DFT results

1. Al₅BN₆ (P3m1, No. 156), at 10 GPa: PBEsol electron band mass 0.39 m0
2. W2Mo2S3Se5 (Pm), +1.2% biaxial strain in the (001) plane: PBE+D3(BJ) (remark: doubtful) electron band mass 0.64 m0
3. AgRu (P4/mmm, No. 123): PBEsol (remark: doubtful) total magnetic moment per atom 0.08 μB per atom
4. Ga₃AlAs₂Bi₂ (Cm, No. 8): LDA (remark: doubtful: it includes the strain energy of another functional's geometry) ΔE_f -0.08 eV atom⁻¹
5. Sn₃TiS₈, nanosheet, on the lattice of ZrSn3S8: r2SCAN average nearest-neighbor distance 2.534 Å, vertical height h between the lowest and highest atoms 2.910 Å, average Ti-site bond length (6 nearest neighbors) 2.483 Å
6. YAlO3 (R-3c), +1% biaxial strain in the (0001) plane: PET-MAD-S 1.6 (machine-learned potential) E_strain 3.201 meV/atom, average in-plane stress (tensile positive) 4.965 GPa
7. SnSi₂C₃ (Cmc2₁, No. 36): LDA (remark: doubtful: it includes the strain energy of another functional's geometry) ΔE_f 0.09 eV atom⁻¹
8. Ag₅LaBa₂S₆ (C2/m, No. 12), -2.4% biaxial strain in the (001) plane: PBEsol average volume per atom 22.2 Å³/atom [measured: unstrained Ag5LaBa2S6 (C2/m): volume = 23.47 Å³/atom (diffraction)]
9. In₃NiPd (P3m1, No. 156): PBEsol lattice parameter a 4.439 Å, lattice constant c 5.426 Å, calculated density 9.138 g cm⁻³, average nearest-neighbor distance 2.680 Å, shortest Ni nearest-neighbour distance 2.644 Å, longest Ni–neighbour distance in the first coordination sphere 3.010 Å
10. GaInSe₂, nanosheet, on the lattice of InGaS2: HSE06@PBE (remark: doubtful) electron affinity 3.42 eV
11. Hf2SnS6 (P-3m1): PBE harmonic average of the effective mass of holes over crystal directions 0.713 m0
12. In9Ga3Se6TeS5 (P31m): PET-OMAD-S+D3(BJ) (machine-learned potential) average volume per atom 25.7 Å³/atom
13. SiGeO₄ (P2₁/c, No. 14): MACE-MPA-0 (machine-learned potential) ΔE_f -2.27 eV atom⁻¹
14. PbHfBa₂O₆ (P4/mmm, No. 123): PET-MAD-S 1.6+D3(BJ) (machine-learned potential) average volume per atom 15.1 Å³/atom
15. Ga₆NbTa (P4/mmm, No. 123), +3% biaxial strain in the (001) plane: PBEsol electronic DOS in a window of about ±0.2 eV centered on the Fermi energy 0.199 states/eV per atom, E_strain 26.44 meV/atom, average in-plane stress (tensile positive) 8.571 GPa
16. GeSi5N8 (Pm): PBEsol ε_s 8.5
17. Ni₅IrFe₂ (I4/mmm, No. 139), at 8 GPa: PBE+rVV10L electronic DOS in a window of about ±0.2 eV centered on the Fermi energy 0.893 states/eV per atom, spin polarization around the Fermi energy -34.06 %, largest local magnetic moment (spin contribution) 2.831 Bohr magnetons
18. Ga₂In₂PAs₃ (Pm, No. 6), -2.4% biaxial strain in the (001) plane: PBEsol longest P–neighbour distance in the first coordination sphere 2.546 Å, out-of-plane strain ε_⊥ for the (001) orientation 1.662 %
19. cesium lead trichloride (CsPbCl₃) (Pnma, No. 62): LDA ΔE_f -1.68 eV atom⁻¹
20. indium (In) (Pm-3m, No. 221), at 1 GPa: r2SCAN average volume per atom 27.5 Å³/atom [measured: In (I4/mmm) at ambient pressure: volume = 26.02 Å³/atom (diffraction)]
21. SbFeO₃ (R3m, No. 160), +1.5% uniaxial strain along [1-100]: LDA electronic DOS in a window of about ±0.2 eV centered on the Fermi energy 0.678 states/eV per atom, spin polarization around the Fermi energy -69.74 %, largest local magnetic moment (spin contribution) 2.164 Bohr magnetons, E_strain 1.052 meV/atom, stress along the uniaxial loading direction (positive for tension) 2.246 GPa
22. NiCoSi₂ (P4/mmm, No. 123), -3.6% biaxial strain in the (100) plane, other dimensions held: GFN1-xTB (tight binding) lowest ω_opt(Γ) (< 0 if imaginary) 118.1 cm^-1
23. GeGa₂Te₄ (R3m, No. 160): r2SCAN (remark: doubtful) electronic DOS in a window of about ±0.2 eV centered on the Fermi energy 0.229 states/eV per atom
24. Mg3SeTe2 (Imm2): MACE-MPA-0 (machine-learned potential) G_Hill 14.13 GPa, isotropic Young's modulus in the Voigt–Reuss–Hill (VRH) scheme 37.96 GPa, polycrystalline Poisson's ratio ν (Hill average) 0.344, longitudinal wave velocity of the polycrystalline aggregate 4.077 km s⁻¹, transverse wave speed c_T in a polycrystalline solid 1.990 km s⁻¹, Debye temperature derived from elastic moduli 210.6 K
25. Co₉Fe₂Mn (P4/mmm, No. 123): MEAM (force field) bulk modulus 204 GPa
26. VInMg₂O₆ (Cc, No. 9): r2SCAN (remark: doubtful) harmonic average of the effective mass of holes over crystal directions 2.443 m0
27. WMoSe4, sheet: HSE03 ionisation energy 5.52 eV
28. SnSi₅ (P3m1, No. 156), +2.4% shear strain between [0001] and [11-20]: HSE06 calculated VBM–CBM gap 0.48 eV
29. Sn₃Ge₃Si₂ (P3m1, No. 156): PBEsol lowest ω_opt(Γ) (< 0 if imaginary) 35.84 cm^-1
30. SnZn₂GeO₆ (R3, No. 146): PBEsol (remark: doubtful) harmonic average of the effective mass of holes over crystal directions 2.345 m0
31. LaOBiS2 (P4/nmm), -0.75% uniaxial strain along [110]: PBE+D3(BJ) (remark: doubtful) harmonic average of the effective mass of holes over crystal directions 1.528 m0
32. Al₆Cu₂Ru (Cmcm, No. 63): r2SCAN (remark: doubtful: it includes the strain energy of another functional's geometry) relative energy vs. I4/mmm ordering -2.753 meV/atom